NaFeGa4O8 (P2/m) / r2SCAN+U / volume: 10.6 Å³ per atom
FeCmO3 (R3c, rhombohedral) / r2SCAN+U / volume: 11.8 Å³ per atom
LaGaO2 (P21), no spin / r2SCAN / volume: 17.7 Å³ per atom
Zr3Be3Si2B (P-62m) / r2SCAN / volume: 13.6 Å³ per atom
NiIr2O5 (Cmcm) / r2SCAN+U / volume: 11.2 Å³ per atom
V3Ca4O7 (R-3m, rhombohedral) / r2SCAN+U / volume: 11.9 Å³ per atom
MnSnVO6 (P21/c) / r2SCAN+U+rVV10 / volume: 10.7 Å³ per atom
HfGaN (Cmcm, orthorhombic) / r2SCAN / volume: 16.0 Å³ per atom
CoW2MgP4 (Pnnm, orthorhombic) / r2SCAN+rVV10 / volume: 15.0 Å³ per atom
ZrTa2Ge3 (P21/c) / r2SCAN / volume: 17.6 Å³ per atom
FeF3 (C2/m) / r2SCAN+U / volume: 10.9 Å³ per atom [experiment: FeF3 (R-3c): volume = 12.98 Å³/atom (diffraction)]
Pd2NiF6 (P2_1/c, monoclinic) / r2SCAN+U / volume: 12.8 Å³ per atom
CaMgO2 (P4/n) / r2SCAN / volume: 12.0 Å³ per atom
RhVOF4 (Pc) / r2SCAN+U / volume: 11.5 Å³ per atom
BiPO4 (I4_1/a, tetragonal) / r2SCAN / volume: 11.8 Å³ per atom [experiment: BiPO4 (P21/m): volume = 13.44 Å³/atom (diffraction)]
Sb2B3N3Te3 (P321, trigonal) / r2SCAN / volume: 21.9 Å³ per atom
VO2(M1) (P21/c), no spin / r2SCAN / volume: 9.7 Å³ per atom [experiment: VO2 (P21/c): volume = 9.84 Å³/atom (diffraction)]
PtLa2Ge2 (I4_1/amd, tetragonal) / PBEsol / volume: 24.0 Å³ per atom
BiBa2 (I4/mmm, tetragonal) / r2SCAN+rVV10 / volume: 44.3 Å³ per atom
Cu2RuO5 (C2/c) / r2SCAN / volume: 10.3 Å³ per atom
ZrNb3Fe8 (P-4m2) / r2SCAN / volume: 14.0 Å³ per atom
Ba3B2 (Cmcm, orthorhombic) / r2SCAN / volume: 40.0 Å³ per atom
Rh3TaGe3 (P1, triclinic) / r2SCAN / volume: 16.0 Å³ per atom
Ir2ZnMgBa4O12 (P2_1/m, monoclinic) / r2SCAN / volume: 13.8 Å³ per atom